Formula, Symmetry, System, measured, Method, Remark, Result
ZrSi3O8, P3m1, -, -, r²SCAN, -, theoretical band gap 5.05 eV
ordered Ta0.2Nb0.8N, Amm2, "+2.4% (010) biaxial strain, out-of-plane dimension fixed", -, GGA-PBEsol, -, "density of states within about 0.2 eV of the Fermi level 0.084 states/eV per atom; energy relative to the unstrained cell 30.51 meV/atom; mean in-plane stress, positive in tension 18.52 GPa"
ZrPtSe4, P2/m, at 1.5 GPa, -, PBE+D3(BJ), -, volume 21.4 Å³/atom
half-Heusler ErNiSb, -, -, volume = 20.55 Å³/atom (diffraction), GGA-PBEsol, -, volume 20.4 Å³/atom
MnCr2Te4, C2/m, -, -, GGA-PBEsol, -, density 7.043 g/cm³; mean distance to the nearest neighbour 2.698 Å; lattice constant a 13.48 Å; lattice constant b 3.956 Å; lattice constant c 6.870 Å; β of the conventional cell 120.5 °
O3-NaTiS2, R-3m, -, -, GGA-PBE, doubtful, density of states within about 0.2 eV of the Fermi level 0.513 states/eV per atom; spin polarisation near the Fermi level 33.93 %
SnGe6SeTe6, Cm, -, -, GGA-PBE, -, hole mass (harmonic mean over directions) 0.247 m_e
ordered AlP0.5As0.5, P-4m2, (001) plane strained biaxially by -1.2%, -, HSE06@PBE, -, theoretical band gap 1.83 eV